When anti-CdI2-type CW₂ is calculated with PET-OMAD-S (machine-learned potential), the volume is 12 Å³/atom.
We ran PBEsol on InGaPAs [Pm] (+3% biaxial strain in the (100) plane) and found that its volume is 25 Å³/atom.
Experimentally, ZrRu (Pm-3m) has a volume of 17.16 Å³/atom (diffraction). When B2 ZrRu [Pm-3m] is calculated with PBEsol, the volume is 17 Å³/atom.
We ran PBEsol on tetragonal BaHf₂O₆Pb [P4/mmm] (at 2.5 GPa) and found that its volume is 14 Å³/atom.
We ran PBE on AuBe5-type Ni₅Zr [F4̄3m] and found that its volume is 13 Å³/atom.
We ran GFN1-xTB (tight binding) on InGa3O6 [R-3] (R-3 order with 50% unlike pairs) and found that its volume is 11 Å³/atom.
Experiment gives CdSe (P63mc) a volume of 28.05 Å³/atom (diffraction). When wurtzite CdSe [P6₃mc] is calculated with PBE+D3(BJ), the volume is 29 Å³/atom.
Experimentally, unstrained RbS2Y (R-3m) has a volume of 26.95 Å³/atom (302 K, diffraction). We ran PBE on rhombohedral RbS₂Y [R3̄m] (-2% biaxial strain in the (11-20) plane) and found that its volume is 27 Å³/atom.
We ran LDA on MnWCoNi [Fmmm] (+0.75% biaxial strain in the (001) plane) and found that its volume is 11 Å³/atom.
When unstrained CoSiV (Pnma) is measured, the volume is 12.23 Å³/atom (293 K, diffraction). When orthorhombic CoSiV [Amm2] (-1.5% biaxial strain in the (001) plane) is calculated with PBEsol, the volume is 11 Å³/atom.
When cubic FeMn [Pm3̄m] is calculated with PBEsol, the volume is 11 Å³/atom.
We ran LDA on orthorhombic Al₂GaN₃ [Immm] and found that its volume is 8 Å³/atom.
When monoclinic ordered GaP₀.₃₇₅As₀.₆₂₅ [P2] is calculated with GFN1-xTB (tight binding), the volume is 23 Å³/atom.
We ran PET-MAD-S 1.6 (machine-learned potential) on rhombohedral ordered AlP₀.₅As₀.₅ [R3m] and found that its volume is 22 Å³/atom.
When ZrAl [P4/mmm] (-0.8% uniaxial strain along [001]) is calculated with MACE-MPA-0 (machine-learned potential), the volume is 19 Å³/atom.
Measurements on LaO2Rb (R-3m) find a volume of 19.82 Å³/atom (diffraction). We ran PET-OMat-S (machine-learned potential) on rhombohedral LaO₂Rb [R3̄m] and found that its volume is 20 Å³/atom.